Calculated properties

Formula; Space group; System; measured; Functional; Remark; Vacuum work function [eV]
AgInSn(11-20); No. 156; thickness t = 5.0 Å; -; LDA; -; 4.26
LaCuSbO(100); No. 129; thickness t = 4.1 Å; -; PBE; -; 4.40
TaC; -; thin film exposing the (110) face, around 8 Å in thickness; -; r²SCAN; -; 4.17
AgAl3; R-3m; (010) surface, 8.7 Å film; -; vdW-DF-C09; -; 3.89
LaTe3; -; Te-site Sb (Sb_Te) (4-fold site) in a sheet, on 1 of 24 sublattice sites; -; LDA; doubtful; 5.72
AuIn2; Fm-3m; (111) surface, 11.3 Å film; -; PBEsol; -; 4.11
β-Sn3N4(0001); No. 176; thickness t = 8.6 Å; -; PBE+D3(BJ); -; 5.57
SnO; -; O-site F (F_O) in a sheet, dopant: F, 12.5%; -; LDA; -; 3.22
FeB-type MnB(001); No. 62; thickness t = 4.1 Å; -; PBEsol; doubtful; 4.98
AlCu(11-20); No. 187; thickness t = 11.0 Å; -; PBE; -; 4.00
PtNiGe(100); No. 59; thickness t = 9.8 Å; -; r²SCAN; -; 4.81
PdTeSe(11-20); No. 156; thickness t = 9.8 Å; -; LDA; -; 4.83
PdSe2(001); No. 205; thickness t = 9.3 Å; PdSe2 (puckered pentagonal layered, Pbca): work function 4.88 eV (film, 20 layers, Kelvin probe force microscopy); PBE; -; 4.81
Ti2HfCN2(010); No. 44; thickness t = 6.5 Å; -; PBEsol; -; 3.09
Mn2NiZn(110); No. 123; thickness t = 4.1 Å; -; PBEsol; -; 4.58
RuO2(001); No. 136; thickness t = 7.7 Å; RuO2 (P42/mnm): work function 4.95 eV (uniformly oxidised above 600 C); PBE; -; 4.37
Ta2PdSe6; -; nanosheet; -; PBE; -; 5.06
Ca2AgSi; -; thin film exposing the (010) face, slab thickness of about 8 Å, indexed in the ordered cell, Ag atoms nearest the surface replaced with Au; -; PBE; -; 2.90
ordered Zr0.5Ti0.5Si2(110); No. 22; thickness t = 4.3 Å; -; PBEsol; doubtful: the cells may differ in a second way, such as a distortion that only some of them made, so their differences needn't come from the stated change; 3.72
face-centered cubic Ru(111); -; thickness t = 10.9 Å; Ru (P63/mmc): work function 4.6 eV (polycrystal); PBEsol; -; 5.08
γ-TiCu; P4/nmm; (001) surface, 11.7 Å film; -; PBE; -; 4.17
Ca2CuO2Cl2(100); No. 139; thickness t = 9.6 Å; -; PBEsol; -; 4.52
ZrNiGe2(100); No. 31; thickness t = 7.8 Å; -; PBEsol; -; 4.10
C; -; nanosheet; -; PBE; doubtful; 4.25
PtCdPb; -; thin film exposing the (110) face, ca. 9 Å thick, outermost cadmium exchanged for mercury; -; PBE; -; 4.31
Li2Ag5(001); No. 12; thickness t = 8.6 Å; -; PBE; -; 3.04
Mn2Fe3(001); No. 71; thickness t = 18.8 Å; -; PBE; doubtful; 4.25
ε-Ti2N(001); No. 136; thickness t = 4.5 Å; -; r²SCAN; -; 3.43
TaVS5; Pmm2; sheet, 1 layer; -; r2SCAN+D3(BJ); doubtful; 5.90
Nb2W3Mo2; C2/m; (100) surface, 14.8 Å film; -; r²SCAN; -; 3.84
ScTaC2(11-20); No. 166; thickness t = 6.3 Å; -; PBE; -; 3.53
mitrofanovite Pt3Te4(10-11); -; thickness t = 3.4 Å; -; PBE; -; 5.01